compound, symmetry, system, experiment, method, remark, mean atomic volume [Å3/atom]
CsRbWF6, P3m1, -, -, DFT (PBEsol), -, 17.8
CS14, R-3m, at 6 GPa, CS14 (R-3m) at ambient pressure: volume 25.30 Å³/atom (diffraction), r²SCAN+D3(BJ), -, 20.0
Mn3Nb2Sc, "P4/mmm, #123", P = 8 GPa, -, r2SCAN meta-GGA, "doubtful: the cells may be in different spin or electronic states, so their differences needn't come from the stated change", 14.2
B4SbAs3, P-43m, -, -, PET-MAD-S 1.6 (machine-learned potential), -, 14.8
SrGeS2, "R-3m, #166", -, -, DFT (PBEsol), -, 23.1
ZnPd3, "Pm-3m, #221", -, -, r²SCAN-L, -, 14.9
SeTe2, "P1, #1", (001)-plane biaxial strain: +0.5%, -, HSE06+D3, -, 32.9
TaAl2, Cmcm, -, -, DFT (PBEsol), -, 16.1
Ca5Se4Te, I4/m, -, -, HSE06 hybrid DFT, -, 27.5
InBi2ScO6, "R3, #146", -, -, DFT (PBEsol), -, 13.9
Zr2SiGeO8, I-4m2, -, -, r²SCAN+D3(BJ)-ATM, -, 11.3
β-magnesium pyrovanadate, -, -0.8% axial strain in the [100] direction, unstrained Mg2V2O7 (P-1): volume 12.13 Å³/atom (diffraction), r2SCAN meta-GGA, -, 12.0
half-Heusler YNiBi, F-43m, at 2 GPa, -, PET-MAD-S 1.6 (machine-learned potential), -, 21.9
NbP2, C2/m, -, -, DFT-LDA, -, 15.5
WTeSe4, "P2/m, #10", -, -, optB88-vdW, -, 26.4
Ga2Al3PBi4, "R3m, #160", -, -, r2SCAN meta-GGA, -, 29.6
Cu3InC, Pm-3m, -, -, SevenNet-l3i5 (machine-learned potential), -, 13.2
AlZn2Y4Cd, "R-3m, #166", -, -, HSE06 hybrid DFT, -, 24.1
HfSe, "I4_1md, #109", -, -, DFT-LDA, -, 18.6
lead(II) selenide, "R-3m, #166", -, "PbSe (Fm-3m): volume 28.67 Å³/atom (298 K, diffraction)", rev-vdW-DF2, -, 30.2
double perovskite strontium aluminum niobate, -, (111)-plane biaxial strain: +3%, -, HSE06 hybrid DFT, -, 12.3
TiV2CN2, P-3m1, -, -, PET-OMAD-S (machine-learned potential), -, 8.8
Ni5CoSc2B4, "Cmmm, #65", -, -, MACE-MPA-0 (machine-learned potential), -, 10.4
Al8Hg3Cu, "Pm-3m, #221", -, -, PET-OMat-S (machine-learned potential), -, 19.5